Computed values

- Ru2Co2Ni (P2/m): r2SCAN lowest zone-center optical phonon frequency (negative if imaginary) 83.84 1/cm
- Mg3Y3PdSi2 (P-62m): PET-OMat-S (machine-learned potential) (remark: without LO-TO splitting) highest optical phonon frequency at Γ 295 1/cm
- Ag3PS4 (I-42m): HSE06 calculated band gap 2.15 eV; vs observed: Ag3PS4 (Pmn21): optical gap 2.43 eV (at room temperature, by diffuse reflectance)
- BaAgSb (P63/mmc): PET-OMAD-S (machine-learned potential) ΔH_f -0.77 eV atom⁻¹
- Sr2NbO4 (I4/mmm), +2% uniaxial strain along [110]: OFR2 DOS near E_F (about ±0.2 eV) 0.417 states/eV per atom, energy relative to the unstrained structure 2.305 meV per atom, uniaxial stress (+ tensile, − compressive) 2.607 GPa
- In3Ga2AsSb4 (R3m), -2.25% uniaxial strain along [0001]: HISS+SOC calculated band gap 0.28 eV
- Ag2HgGeTeS3 (Cm): r2SCAN mean separation ⟨d⟩ between sulfur and its 4 closest neighbors 2.493 Å, mean separation ⟨d⟩ between tellurium and its 4 closest neighbors 2.759 Å
- Sr2AuO2Br (R-3m): PBEsol+D3(BJ) calculated band gap 2.54 eV